## TaSi3C4 (space group R3m)
PET-OMAD-S (machine-learned potential) results
remark: doubtful: the cell is unstable against strain in DFT
elastic constant C44: 55.35 GPa
Poisson's ratio (Hill average): 0.289
longitudinal speed of sound in a polycrystal: 7.704 km/s
transverse speed of sound in a polycrystal: 4.193 km/s
elastic Debye temperature: 621.0 K

## Au2InO4 (space group I4_1/a)
SevenNet-0 (machine-learned potential) results
remark: doubtful: the cell is unstable against strain in DFT
elastic constant C44: 34.15 GPa
Poisson's ratio (Hill average): 0.349
longitudinal speed of sound in a polycrystal: 4.127 km/s
transverse speed of sound in a polycrystal: 1.990 km/s
elastic Debye temperature: 285.2 K

## ZrTi2Pd (space group P4/mmm)
PET-OMAD-S (machine-learned potential) results
elastic constant C44: 65.97 GPa
Poisson's ratio (Hill average): 0.325
longitudinal speed of sound in a polycrystal: 4.933 km/s
transverse speed of sound in a polycrystal: 2.512 km/s
elastic Debye temperature: 325.3 K

## Cr3Co4Zn (space group R-3m)
MACE-MPA-0 (machine-learned potential) results
elastic constant C44: 45.97 GPa
Poisson's ratio (Hill average): 0.374
longitudinal speed of sound in a polycrystal: 5.273 km/s
transverse speed of sound in a polycrystal: 2.363 km/s
elastic Debye temperature: 349.4 K

## Ta3TiV2C6 (space group P4mm)
PET-OMat-S (machine-learned potential) results
elastic constant C44: 151.2 GPa
Poisson's ratio (Hill average): 0.241
longitudinal speed of sound in a polycrystal: 7.268 km/s
transverse speed of sound in a polycrystal: 4.244 km/s
elastic Debye temperature: 641.2 K

## ordered Hf0.5Ti0.5Mn2 (space group F-43m)
PBEsol results
elastic constant C44: 70.38 GPa
largest spin moment on one atom: 0.677 μB
Poisson's ratio (Hill average): 0.367
longitudinal speed of sound in a polycrystal: 5.625 km/s
transverse speed of sound in a polycrystal: 2.582 km/s
elastic Debye temperature: 369.0 K

## Ga7NP3Sb3 (space group R3m)
PET-OMat-S (machine-learned potential) results
elastic constant C44: 25.61 GPa
Poisson's ratio (Hill average): 0.362
longitudinal speed of sound in a polycrystal: 4.028 km/s
transverse speed of sound in a polycrystal: 1.871 km/s
elastic Debye temperature: 219.7 K

## NiAu2Zn (space group Fm-3m)
HISS results
elastic constant C44: 83.49 GPa
Poisson's ratio (Hill average): 0.420

## YCo4Ga (space group F-43m)
PBEsol results
elastic constant C44: 38.86 GPa
largest spin moment on one atom: 1.104 μB
Poisson's ratio (Hill average): 0.404
longitudinal speed of sound in a polycrystal: 4.785 km/s
transverse speed of sound in a polycrystal: 1.920 km/s
elastic Debye temperature: 274.1 K
expt.: YCo4Ga (alloy, P6/mmm): ordered moment 1 μB (for Co, 293 K, neutron powder diffraction)

## NbCoGa2 (space group P4/mmm)
PET-OMat-S (machine-learned potential) results
elastic constant C44: 95.17 GPa
Poisson's ratio (Hill average): 0.312
longitudinal speed of sound in a polycrystal: 5.332 km/s
transverse speed of sound in a polycrystal: 2.789 km/s
elastic Debye temperature: 382.4 K

## FrRuF6 (space group R-3m)
PBEsol results
elastic constant C44: 2.66 GPa
largest spin moment on one atom: 1.723 μB
Poisson's ratio (Hill average): 0.320
longitudinal speed of sound in a polycrystal: 2.024 km/s
transverse speed of sound in a polycrystal: 1.042 km/s
elastic Debye temperature: 129.2 K

## Sn4Ge7Si (space group P3m1)
MACE-MPA-0 (machine-learned potential) results
elastic constant C44: 23.83 GPa
Poisson's ratio (Hill average): 0.311
Vickers hardness (empirical estimate): 3.953 GPa
longitudinal speed of sound in a polycrystal: 4.279 km/s
transverse speed of sound in a polycrystal: 2.241 km/s
elastic Debye temperature: 249.2 K